First-principles data

## Hf3Nb5Ru4 [I4/mmm], -1% uniaxial strain along [001]
PBEsol results
lowest optical phonon at the zone centre (negative if imaginary): 78.17 cm⁻¹

## BaPdZn2 [R-3m], +1.2% biaxial strain in the (0001) plane
LDA results
volume: 22.8 Å³ per atom

## tetragonal Lu3GaAlN5 [I4mm]
AM05 results
remark: doubtful: the gap is so narrow that the bands may be crossed or inverted
theoretical smallest direct gap: 0.085 eV

## tetragonal HfNb2Ru3 [P4/mmm]
PET-OMat-S (machine-learned potential) results
remark: doubtful: the cell is unstable against strain in DFT
bulk modulus: 214 GPa

## Sc4N3 [Pm-3m]
HSE06 results
volume: 12.9 Å³ per atom

## rhombohedral Sb2Se3 (antimony selenide) [R-3c]
r2SCAN results
volume: 31.1 Å³ per atom
experiment: Sb2Se3 (Pnma): volume 27.09 Å³/atom (diffraction)

## L12 Pt3Cd
PET-MAD-S 1.6 (machine-learned potential) results
lowest optical phonon at the zone centre (negative if imaginary): 109.6 cm⁻¹

## tetragonal YNbO4 (yttrium niobate) [I4_1/amd]
r2SCAN results
lowest optical phonon at the zone centre (negative if imaginary): 87.31 cm⁻¹
mean electronic relative permittivity: 3.771
long-wavelength refractive index (mean over directions): 1.942
birefringence (extraordinary less ordinary index): 0.146

## monoclinic Ba2N2H [C2/c], ε_biax = +2% in the (001) plane
PBEsol results
remark: without LO-TO splitting
highest zone-center phonon: 1327 cm⁻¹

## BaAs2P [C2/m]
HSE06 results
theoretical band gap: 0.98 eV

## Sr5CdO6 [C2/m]
r2SCAN+D3(BJ)-ATM results
lowest optical phonon at the zone centre (negative if imaginary): 83.38 cm⁻¹
mean electronic relative permittivity: 3.814
long-wavelength refractive index (mean over directions): 1.953

## ScGe [Cmcm], +4.5% shear strain between [001] and [100]
HSE06 results
lowest optical phonon at the zone centre (negative if imaginary): 115.0 cm⁻¹